1. CdAl2GeAs4 (I-42m, No. 121): r2SCAN+rVV10 formation energy -0.36 eV per atom
2. SiO2 (I-43m): HSE06 computed least direct gap 7.78 eV [measured: SiO2 (P42/mnm): optical gap = 8.75 eV (single crystal, 290 K, optical absorption threshold)]
3. Ti4Mn3Ga (Im-3m, No. 229): PBEsol formation energy -0.28 eV per atom
4. Ti3MnRu2O (Fd-3m): r2SCAN largest atomic moment 3.08 μB, magnetisation 0.00 T, size of the spin polarisation at Fermi level 0.00 %, lead of parallel spins over the best other order -95 meV per magnetic atom
5. Mn12As3NTe6 (Cm, No. 8): r2SCAN+rVV10 formation energy -0.46 eV per atom
6. PdAs2S4 (R-3m): r2SCAN+rVV10 formation energy -0.16 eV per atom
7. cryolite (Na3AlF6): r2SCAN0 net magnetic moment 0.00 μB per atom
8. Ni2CuC2 (P-3m1): r2SCAN (remark: the magnetic order is undecided) net magnetic moment 0.21 μB per atom
9. AlTaO4 (I41/a): HSE06 bulk modulus in HSE06 264 GPa, shear modulus in HSE06 86 GPa, Young's modulus in HSE06 233 GPa
10. NaLiHgO2 (P4/nmm): r2SCAN density 5.06 g/cm³, energy above competing phases 60 meV/atom, cohesive energy 3.04 eV/atom
11. Sr2YAlO5 (P21/c): r2SCAN volume 14.7 Å³ per atom
12. rutile HfO2: r2SCAN density 9.27 g/cm³, cohesive energy 7.78 eV/atom [measured: HfO2 (phase not stated): cohesive energy = 7.815 eV per atom (heats of formation); HfO2 (tetragonal, P42/nmc): density = 10 g/cm³ (high-temperature form)]
13. Zr2Co3Al (R-3m), no spin: r2SCAN density 7.54 g/cm³, cohesive energy 5.16 eV/atom, states at Fermi level 0.804 per eV per atom
14. FeIrSi (Pnma, No. 62): r2SCAN bulk modulus 202 GPa
15. Ti4B2N (C2/m, No. 12): r2SCAN shear modulus 162 GPa, Young's modulus 383 GPa
16. ZnAl2TaS6 (R-3m, No. 166): r2SCAN+rVV10 density 4.13 g/cm³, energy above competing phases 122 meV/atom, cohesive energy 4.69 eV/atom, states at Fermi level 0.24 per eV per atom
17. BiAl3O6 (P-3): r2SCAN+rVV10 net magnetic moment 0.00 μB per atom
18. K3Ta2TcO8F (Cmmm, No. 65): r2SCAN largest atomic moment 1.51 μB, magnetisation 0.00 T, lead of parallel spins over the best other order -117 meV per magnetic atom
19. Ba2NbMoO6 (Pm-3m, No. 221): r2SCAN formation energy -2.91 eV per atom
20. Ca3NbO5 (Cmc21): r2SCAN net magnetic moment 0.11 μB per atom
21. Mo3Te5 (Pm, No. 6): r2SCAN+rVV10 formation energy -0.26 eV per atom
22. chalcopyrite CdGeAs2(100): r2SCAN+rVV10 surface energy 0.80 J/m²
23. BaAu2SiS4 (I222, No. 23): r2SCAN volume 24.8 Å³ per atom
24. Y2Ti3B2 (P63/mmc, No. 194): r2SCAN net magnetic moment 0.00 μB per atom